{"compound": "orthorhombic ordered Hf0.5Ti0.5GeO4", "space_group": "Immm, no. 71", "method": "DFT-PBEsol", "ρ [g/cm^3]": 6.623, "mean nearest-neighbour distance [Å]": 1.928, "a-axis lattice constant [Å]": 5.931, "length of lattice vector b [Å]": 6.450, "c [Å]": 6.549, "average nearest-neighbor distance around Hf (CN = 6) [Å]": 2.045}
{"compound": "orthorhombic nickel monosilicide(0 1 0) surface", "space_group": "Pmmn, no. 59", "system": "8.1 Å thick", "method": "MACE-MPA-0 (machine-learned potential)", "remark": "doubtful", "surface energy per unit area [J/m^2]": 1.67}
{"compound": "NiGa2S4", "space_group": "C2/m", "system": "neutral S vacancy (4-fold site), 28-atom cell", "method": "r2SCAN+rVV10", "calculated occupied-unoccupied gap [eV]": 0.000}
{"compound": "Al3GaTe2Se2", "system": "sheet", "method": "DFT-PBEsol", "remark": "doubtful", "valence band maximum below the vacuum level [eV]": 5.22}
{"compound": "fluorite-type cobalt disilicide(1 1 1) surface", "system": "15.3 Å thick", "method": "DFT-PBE", "density of electronic states g(E) within roughly 0.2 eV on either side of the Fermi level [states/eV per atom]": 0.467}
{"compound": "tetragonal scandium mononitride", "space_group": "I4/mmm, no. 139", "system": "O_N, -1% (001) epitaxial strain, dopant fraction 1/16", "method": "DFT-PBE", "density of electronic states g(E) within roughly 0.4 eV on either side of the Fermi level [states/eV per atom]": 0.069}
{"compound": "rhombohedral GeSb2Se2Te2", "space_group": "R3m, no. 160", "system": "ultrathin sheet, 1 monolayer", "method": "rVV10", "E_form [eV/atom]": -0.09}
{"compound": "calcite-type gallium orthoborate", "system": "Cd_B, substituted fraction x = 1/8", "method": "DFT-PBE", "a-axis lattice constant [Å]": 4.715, "c [Å]": 14.57, "average of the 3 shortest interatomic distances from the doping site [Å]": 2.048, "lattice volume change on a per-atom basis [%]": 4.905}
{"compound": "PbCdTe2", "space_group": "P63mc", "method": "DFT-HSE06", "calculated E_gap [eV]": 1.37}
{"compound": "monoclinic ordered Ga0.875Al0.125Sb0.125P0.25As0.625", "space_group": "Pm, no. 6", "method": "DFT-PBE", "remark": "doubtful: it includes the strain energy of another functional's geometry", "E_form [eV/atom]": -0.33}
{"compound": "orthorhombic ordered In0.5Ga0.5P(1 0 0) surface", "space_group": "Pmn2_1, no. 31", "system": "8.0 Å thick", "method": "PBE+D3(BJ)", "remark": "doubtful: it includes the strain energy of another functional's geometry", "surface energy per unit area [J/m^2]": 0.87}
{"compound": "orthorhombic antimony(III) selenide", "space_group": "Pnma, no. 62", "method": "PBEsol+D3(BJ)", "calculated E_gap [eV]": 0.76, "experimental value": "band gap = 1.2 eV (300 K)"}
{"compound": "Li2PdH4", "space_group": "I4/mmm", "system": "(101) surface, 14.7 Å film", "method": "DFT-PBEsol", "calculated E_gap [eV]": 1.60}
{"compound": "rhombohedral RuSc2LaO6", "space_group": "R3, no. 146", "system": "Sn_Ru, substituted fraction x = 1/4", "method": "DFT-PBEsol", "net spin magnetisation per cell [μ_B]": 2, "largest local spin magnetic moment μ_spin [μ_B]": 0.403}
{"compound": "rhombohedral HfSrC3N6", "space_group": "R3, no. 146", "system": "Ca_Sr, substituted fraction x = 1/4", "method": "DFT-PBEsol", "a-axis lattice constant [Å]": 6.421, "c [Å]": 14.52, "average of the 6 shortest interatomic distances from the doping site [Å]": 2.487, "lattice volume change on a per-atom basis [%]": -1.437}
{"compound": "triclinic Ge2CSi7", "space_group": "P1, no. 1", "method": "r2SCAN+SOC", "calculated occupied-unoccupied gap [eV]": 0.000}
{"compound": "WGeSi", "space_group": "I4mm", "system": "In substituting for Si, 20% In", "method": "DFT-r2SCAN", "density of electronic states g(E) within roughly 0.4 eV on either side of the Fermi level [states/eV per atom]": 0.258}
{"compound": "tetragonal WSi2", "space_group": "I4/mmm", "system": "(001) surface, 11.7 Å film", "method": "rev-vdW-DF2", "WF [eV]": 4.64, "experimental value": "WSi2 (I4/mmm): work function = 4.7 eV (300 K)"}
{"compound": "orthorhombic ordered AuBr0.75Cl0.25", "space_group": "Imm2, no. 44", "method": "r2SCAN+D3(BJ)", "remark": "doubtful: it includes the strain energy of another functional's geometry", "excess enthalpy over a mechanical mixture of I41/amd AuCl and I41/amd AuBr [meV/atom]": 0.102}
{"compound": "trigonal ordered Ga0.25Al0.75N", "space_group": "P3m1, no. 156", "system": "C_N (site 2 of 4), +3% (0001) epitaxial strain, dopant fraction 1/16", "method": "DFT-PBEsol", "net spin magnetisation per cell [μ_B]": 0.999, "largest local spin magnetic moment μ_spin [μ_B]": 0.249}
{"compound": "orthorhombic titanium", "space_group": "Cmmm, no. 65", "system": "Hf_Ti (14-fold site), 2.78% Hf doping, +3% biaxial strain in the (10-10) plane", "method": "DFT-PBE", "density of electronic states g(E) within roughly 0.4 eV on either side of the Fermi level [states/eV per atom]": 1.211}
{"compound": "L12 Pd3Ti", "method": "MEAM (force field)", "V/N [Å^3/atom]": 14.9, "experimental value": "volume = 13.94 Å³/atom (diffraction)"}
{"compound": "AlIn3N4", "space_group": "P-43m", "system": "Fe substituting for Al, 1 in 4", "method": "r2SCAN+rVV10", "energy of substitution [eV]": 3.30}
{"compound": "orthorhombic tantalum(V) oxide(0 1 0) surface", "space_group": "Pmmn, no. 59", "system": "13.1 Å thick", "method": "DFT-PBE", "valence band maximum below the vacuum level [eV]": 5.61}